GFN1-xTB (tight binding) gives rock-salt gallium nitride a volume of 11.1 Å³ per atom. Measurements on GaN (P63mc) find a volume of 11.52 Å³/atom (diffraction). PBE+U predicts that CuVGe2O6 in C2/c has a lattice constant a of 9.963 Å, a lattice constant b of 9.196 Å, a lattice constant c of 5.467 Å and a β of the conventional cell of 107.1 °. LDA gives ordered Ba0.5Ca0.5F2 in R-3m a computed smallest direct gap of 6.193 eV. PET-OMat-S (machine-learned potential) predicts that galena (lead sulfide) (+1.5% biaxial strain in the (001) plane, other dimensions held) has an energy relative to the unstrained cell of 4.723 meV/atom and a mean in-plane stress, positive in tension of 1.795 GPa. PBEsol+D3(BJ) predicts that ordered Ba0.5Ca0.5CO3 in R-3m has a hole mass (harmonic mean over directions) of 2.117 m_e. PBEsol gives Sc2InAlN4 in Pmmm (at 20 GPa) a lowest optical phonon at the zone centre (negative if imaginary) of 136.1 cm⁻¹. PET-OMat-S (machine-learned potential) gives HfSi2N4 in Pm (-3% uniaxial strain along [010]) an energy relative to the unstrained cell of 11.79 meV/atom and a uniaxial stress, positive in tension of -10.59 GPa. PBEsol gives a sheet of MgY2H8 a lowest optical phonon at the zone centre (negative if imaginary) of -312.8 cm⁻¹. PW91 gives rutile MnF2 in P42/mnm (+2.4% biaxial strain in the (001) plane) (remark: not the ground state) a net magnetic moment of 1.67 μB per atom. PET-OMat-S (machine-learned potential) predicts that NiAs-type RhBi in P63/mmc has a formation energy of -0.14 eV per atom. PBEsol predicts that a sheet of BiSbS3 (+0.75% uniaxial strain in its plane, at right angles to a shortest lattice vector) (remark: doubtful) has an ionization potential of 6.05 eV. PBE gives Te2V2O9 in Fdd2 (+1% biaxial strain in the (001) plane) a volume of 14.3 Å³ per atom. Experiment gives unstrained Te2V2O9 (Fdd2) a volume of 13.21 Å³/atom (diffraction). WC predicts that Cu2F3 in R-3c has a volume of 11.6 Å³ per atom. PBE gives rock-salt strontium telluride (+1.2% uniaxial strain along [001]) a lowest optical phonon at the zone centre (negative if imaginary) of 100.4 cm⁻¹, a mean electronic relative permittivity of 5.915, a long-wavelength refractive index (mean over directions) of 2.432 and a birefringence (extraordinary less ordinary index) of -0.008. When unstrained SrTe (Fm-3m) is measured, the refractive index is 2.367 (at 656 nm). PBEsol predicts that θ-CuGa2 (+4.5% biaxial strain in the (001) plane, other dimensions held) (remark: without LO-TO splitting) has a highest zone-center phonon frequency of 231 cm⁻¹. GFN1-xTB (tight binding) predicts that ZrSnPt2S8 in C2/m has a bulk modulus of 33 GPa. LDA predicts that AlNbCo6 in P4/mmm has a net magnetic moment of 0.15 μB per atom. r²SCAN+D3(BJ) predicts that ordered W0.75Mo0.25STe in Pm has a volume of 22.4 Å³ per atom. optB88-vdW gives Mo2S3Se in P3m1 a formation energy of -0.96 eV per atom. PBE gives YSc2N3 in Immm (at 8 GPa) a volume of 12.1 Å³ per atom. LAK predicts that Si3CGe2 in P3m1 has a formation energy of 0.39 eV per atom. LDA predicts that TaSn2S3Se3 in P3m1 (at 1 GPa) has a density of states within about 0.2 eV of the Fermi level of 0.227 states/eV per atom. PBEsol+D3 predicts that Sn3CGe2 in I-4m2 (+1.5% biaxial strain in the (001) plane) has a density of states within about 0.2 eV of the Fermi level of 0.190 states/eV per atom. PW91 gives a 2D slab of NbMoS4 a computed band gap of 0.00 eV. PBEsol gives La2WO6 in I-42m (-1% biaxial strain in the (001) plane) a strain normal to the (001) plane of 1.012 %. PBE predicts that HfFe5Sn2Ge2 in Cm has a lattice constant a of 9.118 Å, a lattice constant b of 5.377 Å, a lattice constant c of 7.170 Å, a density of 8.574 g/cm³, a mean distance to the nearest neighbour of 2.555 Å and a β of the conventional cell of 112.2 °. MACE-MPA-0+D3(BJ) (machine-learned potential) predicts that Pb3Si3N8 in Pm (remark: without LO-TO splitting) has a highest zone-center phonon frequency of 875 cm⁻¹. PBE predicts that Hf3Co4Ni2Si6 in F222 (remark: doubtful: it includes the strain energy of another functional's geometry) has a formation energy of -0.74 eV per atom. vdW-DF-C09 predicts that La2AlLuO6 in Pm has a hole mass (harmonic mean over directions) of 2.946 m_e. SevenNet-l3i5 (machine-learned potential) gives Pb4Si3C in P3m1 a bulk modulus of 47 GPa. MACE-MPA-0 (machine-learned potential) predicts that GeSi2O6 in C2 (+1.6% uniaxial strain along [100]) has an energy relative to the unstrained cell of 0.770 meV/atom and a uniaxial stress, positive in tension of 1.137 GPa. r2SCAN gives ReMoO6 in P4/mmm (+2% uniaxial strain along [100], other dimensions held) a density of states within about 0.2 eV of the Fermi level of 0.160 states/eV per atom, an energy relative to the unstrained cell of 9.941 meV/atom and a uniaxial stress, positive in tension of 11.47 GPa.